Simulation summary

LiTi$_{3}$C$_{2}$O$_{2}$ [R-3m] | r²SCAN | calculated energy gap: 0.0 eV
KBaNb₂O₆ [Fm3̄m, no. 225] | r²SCAN | compression modulus: 191 GPa
KVO2 [R-3m], temperature: 300 | Boltzmann equation in PET-OMat, on a structure that the potential relaxed and DFT didn't | mean phonon thermal conductivity κ$_{ph}$ at 300 K from the Peierls-Boltzmann equation with a learned interatomic potential: 5.44 W/m-K | κ$_{L}$ along the highest-κ$_{L}$ direction (BTE, MLIP, 300 K): 5.86 W/m-K | lattice thermal conductivity along the least conductive direction at 300 K (BTE, machine-learned potential): 4.58 W/m-K | ratio of maximum to minimum directional lattice thermal conductivity at 300 K from the Boltzmann transport equation with a machine learning interatomic potential: 1.28 | mean lattice contribution to the thermal conductivity at 300 K with all elements monoisotopic (Boltzmann equation, machine-learnt potential): 5.46 W/m-K | mean ratio of phonon linewidth to phonon frequency at 300 K from the Boltzmann equation with MLIP force constants: 4.29 %
Al$_{3}$SnGeSb$_{3}$ [R3m], temperature: 300, mass of: Ge, mass: 28.1 | Boltzmann equation in r2SCAN+rVV10, with Ge's mass set to 28.1 | wave-like tunneling fraction of the lattice thermal conductivity at 300 K from the Boltzmann transport equation in r2SCAN with the mass of one element altered: 0.52 % | four-phonon contribution to the total scattering rate of heat-carrying phonons at 300 K with one element's mass modified (BTE, r2SCAN): 21.4 % | phonon mean free path at 50% cumulative lattice thermal conductivity at 300 K (BTE, r2SCAN, one element's mass changed): 341.1 nm | lattice thermal conductivity along the a axis at 300 K from the Boltzmann transport equation in r2SCAN with the atomic mass of one element changed: 46.93 W/m-K | b-axis lattice thermal conductivity at 300 K (BTE, r2SCAN) with the atomic mass of one element changed: 46.93 W/m-K | κ$_{ph}$ ∥ c (300 K, phonon BTE, DFT-r2SCAN, modified mass for one element): 36.62 W/m-K
Na12Si3N8 [C2] | r²SCAN | crystal density: 2.46 g/cm^3 | formation energy ΔE$_{cp}$ relative to the most competing phases: 101 meV atom⁻¹ | cohesive energy per atom: 3.26 eV per atom
LaHSe [P6$_{3}$/mmc] | r2SCANh | calculated smallest direct gap: 3.09 eV | crystal density: 6.13 g/cm^3 | formation energy ΔE$_{cp}$ relative to the most competing phases: -104 meV atom⁻¹
MgRhIn$_{2}$ [Fm-3m] | r²SCAN | ratio of the two largest principal plasma energies (smaller/larger): 1 | integrated solar absorptance A$_{sol}$ of an optically flat surface: 43 % | daylight transmittance at a film thickness of 10 nm: 31 % | plasmonic quality factor −ε$_{1}$/ε$_{2}$ at 633 nm: 0.01 | R(633 nm): 48 % | difference in %R between polarizations (λ = 633 nm): 0 points
Ba2Pd [P-3m1], (10-13) surface | r²SCAN (remark: perhaps lowered by a distortion) | surface energy σ: 0.3 J/m^2
CdAlGe$_{3}$Si$_{3}$AsSe [R3m] | r²SCAN | mean atomic volume: 23 Å³ per atom
ordered Ga$_{0.2}$Al$_{0.8}$P [Imm2] | HSE | calculated energy gap: 2.3 eV
MgZnSiO4 [R3] | r²SCAN | compression modulus: 127 GPa
GaN [I432] | r²SCAN | E$_{form}$: -0.3 eV per atom [measured: GaN (P63mc): formation enthalpy = -100 kJ/mol]
Fe$_{3}$RuS$_{8}$ [P2/m] | r2SCAN+rVV10 | crystal density: 5.24 g/cm^3 | formation energy ΔE$_{cp}$ relative to the most competing phases: 22 meV atom⁻¹ | cohesive energy per atom: 4.43 eV per atom
Cs$_{4}$Cu$_{2}$HgO$_{4}$ [C2/m], temperature: 300 | Boltzmann equation in r2SCAN+U | mean relative phonon linewidth at 300 K (BTE, r2SCAN+U): 8.10 %
RuBeSi [I4mm] | r²SCAN | net spin moment: 0.0 μB/atom
α-AlF3 [R-3c], temperature: 300 | HSE | lattice part of the thermal conductivity parallel to c at 300 K (Boltzmann transport theory, HSE06 hybrid DFT): 19.62 W/m-K [measured: AlF3 (phase not stated): thermal conductivity = 0.31 W/(m K) (cross-plane, 0.194-0.544 um film on sapphire)]